Calculated properties

ScYInGaN4 [R-3m] ((2+2) SL) was studied in SevenNet-l3i5 (machine-learned potential), where its average volume per atom equals 12 Å³/atom. Within MACE-MPA-0 (machine-learned potential), TaNbW4 [Cmmm] ((1+1) SL) is found to have an average volume per atom of 17 Å³/atom. Within PET-OMAD-S (machine-learned potential), Al2Ga2P3N [Cm] (2 + 2 superlattice) is found to have an average volume per atom of 18 Å³/atom. ZrSnS2Te2 [P3m1] was studied in PBE+D3(BJ), where its average volume per atom equals 26 Å³/atom. Within GGA-PBEsol, Hf4Pt2AlGa [Pmmm] ((2+2) SL) is found to have an average volume per atom of 18 Å³/atom. Within LAK, face-centered cubic titanium is found to have an average volume per atom of 18 Å³/atom. When Ti (P63/mmc) is measured, the volume is 17.66 Å³/atom (diffraction). Within PET-MAD-S 1.6 (machine-learned potential), hP12-WB2 [P63/mmc] is found to have an average volume per atom of 9 Å³/atom. Experiment gives it a volume of 8.91 Å³/atom (diffraction). Within r²SCAN, ZrTiSi2N4O2 [P1] ((1+1) SL) is found to have an average volume per atom of 14 Å³/atom. Sc2ZrAs2SeS [Pmm2] ((2+2) SL) was studied in MACE-MPA-0 (machine-learned potential), where its average volume per atom equals 22 Å³/atom. Within GGA-PBEsol, PdRh [P-3m1] ((3+3) SL) is found to have an average volume per atom of 14 Å³/atom. SrEuSi4 [I-4m2] was studied in GGA-PBEsol, where its average volume per atom equals 21 Å³/atom. Mn2CoNiSi2 [P-6m2] (1 + 1 superlattice) was studied in PET-OMat-S (machine-learned potential), where its average volume per atom equals 11 Å³/atom. NaLiTe2 [P3m1] was studied in PET-OMAD-S (machine-learned potential), where its average volume per atom equals 28 Å³/atom. Within LDA, PbSnSeTe [P4/mmm] is found to have an average volume per atom of 29 Å³/atom. Within SevenNet-0 (machine-learned potential), MnCoP4 [P2/m] is found to have an average volume per atom of 13 Å³/atom. PdCd2Zn [Pmm2] was studied in PET-MAD-S 1.6 (machine-learned potential), where its average volume per atom equals 17 Å³/atom. Within r2SCAN+D3(BJ), WSiGe [Cmmm] ((1+1) SL) is found to have an average volume per atom of 14 Å³/atom. In2MnNi [P4/mmm] was studied in PET-OMat-S (machine-learned potential), where its average volume per atom equals 17 Å³/atom. InAl2N3 [Imm2] was studied in PET-MAD-S 1.6 (machine-learned potential), where its average volume per atom equals 12 Å³/atom. Within PET-OMat-S (machine-learned potential), Li4GaBSb2 [R-3m] ((1+1) SL) is found to have an average volume per atom of 17 Å³/atom. WVSe2Te2 [P3m1] was studied in PBE+D3(BJ), where its average volume per atom equals 22 Å³/atom. Within PBE+D3(BJ), ZrSnS4 [P2/m] is found to have an average volume per atom of 22 Å³/atom. Cs2V2I3Br3 [P-6m2] (1 + 1 superlattice) was studied in r²SCAN, where its average volume per atom equals 37 Å³/atom. SnGeSi2O8 [Pm] ((2+2) SL) was studied in rigid-ion Morse (force field), where its average volume per atom equals 9 Å³/atom. Cd2STe [P3m1] was studied in GGA-PBEsol, where its average volume per atom equals 29 Å³/atom. 1T-titanium disulphide [P-3m1] was studied in GFN1-xTB (tight binding) (remark: doubtful: it relaxed to a cell whose proportions differ from the given one's by over 8%), where its average volume per atom equals 17 Å³/atom. When it is measured, the volume is 18.96 Å³/atom (diffraction).